Simulation summary

According to G0W0 from r2SCAN, NaSiC2 (F-43m) has a least direct gap by G0W0 from r2SCAN of 1.99 eV and an excess of the least direct gap over the band gap by G0W0 from r2SCAN of 0.05 eV.
According to G0W0 from r2SCAN, ordered In0.75Ga0.25S (Pm) (start: r²SCAN) has a least direct gap by G0W0 from r2SCAN of 2.68 eV and an excess of the least direct gap over the band gap by G0W0 from r2SCAN of 0.37 eV.
At the G0W0 from r2SCAN level, BeGeN2 (P-4m2) (start: r²SCAN) shows a least direct gap by G0W0 from r2SCAN of 4.92 eV and an excess of the least direct gap over the band gap by G0W0 from r2SCAN of 0.00 eV. Experimentally, BeGeN2 (Pmc21) has a band gap of 4.9 eV (powder, diffuse reflectance).
At the G0W0 from r2SCAN level, RbInBr2 (Pnma) (start: r²SCAN) shows a least direct gap by G0W0 from r2SCAN of 1.97 eV and an excess of the least direct gap over the band gap by G0W0 from r2SCAN of 0.00 eV.
According to G0W0 from r2SCAN, langbeinite-type Tl2Mg2(SO4)3 (start: r²SCAN) has a least direct gap by G0W0 from r2SCAN of 8.04 eV and an excess of the least direct gap over the band gap by G0W0 from r2SCAN of 0.07 eV.
At the G0W0 from r2SCAN level, CsMg6Al5Te14 (P1) shows a least direct gap by G0W0 from r2SCAN of 3.77 eV and an excess of the least direct gap over the band gap by G0W0 from r2SCAN of 0.00 eV.
According to G0W0 from r2SCAN, AlSb (F-43m) (start: r²SCAN) has a least direct gap by G0W0 from r2SCAN of 2.83 eV and an excess of the least direct gap over the band gap by G0W0 from r2SCAN of 0.89 eV. As measured, AlSb (F-43m) has a smallest direct gap of 2.22 eV (zincblende).
At the G0W0 from r2SCAN level, SiSe (Cmc2_1) (start: r²SCAN) shows a least direct gap by G0W0 from r2SCAN of 1.37 eV and an excess of the least direct gap over the band gap by G0W0 from r2SCAN of 0.08 eV.
According to G0W0 from r2SCAN, ordered Hg0.5Cd0.5Te (I-42d) (start: r²SCAN) has a least direct gap by G0W0 from r2SCAN of 0.65 eV and an excess of the least direct gap over the band gap by G0W0 from r2SCAN of 0.00 eV.
At the G0W0 from r2SCAN level, zinc blende GaP (start: r²SCAN) shows a least direct gap by G0W0 from r2SCAN of 2.92 eV and an excess of the least direct gap over the band gap by G0W0 from r2SCAN of 0.50 eV. In the lab, it shows a smallest direct gap of 2.77 eV (298 K, spectroscopic ellipsometry).
According to G0W0 from r2SCAN, Si6As8Se3 (P31m) (start: r²SCAN) has a least direct gap by G0W0 from r2SCAN of 1.56 eV and an excess of the least direct gap over the band gap by G0W0 from r2SCAN of 0.16 eV.
According to G0W0 from r2SCAN, LiSiC2 (I-4m2) has a least direct gap by G0W0 from r2SCAN of 3.31 eV and an excess of the least direct gap over the band gap by G0W0 from r2SCAN of 0.00 eV.
According to G0W0 from r2SCAN, ordered BeGe0.5Si0.5N2 (P-4m2) (start: r²SCAN) has a least direct gap by G0W0 from r2SCAN of 5.35 eV and an excess of the least direct gap over the band gap by G0W0 from r2SCAN of 0.00 eV.